Computed values

Compound  Space group  Case  experiment  Method  Remark  Result
rhombohedral Al3Co4Ni(11-20) slab  R3m  6.5 Å film  -  GGA-PBEsol  -  mean distance to the closest neighbouring atom 2.354 angstrom; z_max − z_min of the slab's atomic positions 5.859 angstrom; shortest nearest-neighbor distance 2.284 angstrom
Ni2As  Fm-3m  Pt substituting for Ni, 1 in 16  -  HSE  -  N(E) within ~0.4 eV of E_F 0.603 states/eV per atom
WRh3  I4/mmm  (100) surface, 5.7 Å film  -  GGA-PBEsol  -  vacuum work function 4.92 eV
Cu2HgSiSeTe3  Cm  (010) surface, 12.8 Å film  -  LDA  doubtful: the cells may differ in a second way, such as a distortion that only some of them made, so their differences needn't come from the stated change  EA 4.86 eV
monoclinic HfS3  P21/m  Ge-on-S substitution (GeS) (site 3 of 3), 1 in 24  -  GGA-PBEsol  doubtful: the moment doesn't fit the electron count, so bands are partly filled on this k-mesh  total spin magnetic moment of the cell 1.813 μB; maximum local spin moment 0.775 μB
trigonal F6In2Zr  P-3m1  Tl-on-In substitution (TlIn), 16.7% Tl  -  r²SCAN+rVV10  -  calculated maximum bandgap in the neighbourhood of the Fermi energy 3.555 eV; calculated E_gap (HOMO-LUMO) 3.555 eV
orthorhombic As2Ba2Cd  Ibam  -  As2Ba2Cd (Cmc21): volume = 32.18 Å³/atom (150 K, diffraction)  GGA-PBEsol  -  atomic volume 31.8 A^3/atom
tetragonal Al2GeTe  I-42d  -  -  HSE  -  atomic volume 26.8 A^3/atom
monoclinic As2Ni3Sb2(010) slab  P21/c  9.5 Å film  -  r²SCAN  -  vacuum work function 4.77 eV
orthorhombic BaIrP(001) slab  Cmce  15.4 Å film  -  r²SCAN  -  surface energy per unit area 1.42 J/m²
RbNa4I5  C2/m  (100) surface, 13.4 Å film  -  r²SCAN  -  ionization potential 6.13 eV
tetragonal Pt3VZn2(110) slab  P4/mmm  7.8 Å film  -  r²SCAN  -  surface energy per unit area 2.12 J/m²
VPt3S2Se6  -  Rh substituting for Pt (site 3 of 3) in a sheet, 11.1% Rh  -  GGA-PBEsol  -  total spin magnetic moment of the cell 2 μB; maximum local spin moment 0.853 μB
Sr4Ti3O10  I4/mmm  Y substituting for Sr (9-fold site), 25% Y  Sr4Ti3O10 (I4/mmm): band gap = 3.39 eV (film, 49.3 nm, in the basal plane, ellipsometry and reflectivity)  optB86b-vdW  doubtful  calculated maximum bandgap in the neighbourhood of the Fermi energy 1.928 eV
cubic InPt2Sc(110) slab  Fm-3m  9.2 Å film  -  r²SCAN+SOC  doubtful: it includes the strain energy of another functional's geometry  surface energy per unit area 1.14 J/m²
tetragonal Mo2PdV3  P4/mmm  -  -  PET-OMat-S (machine-learned potential)  -  B_0 197 GPa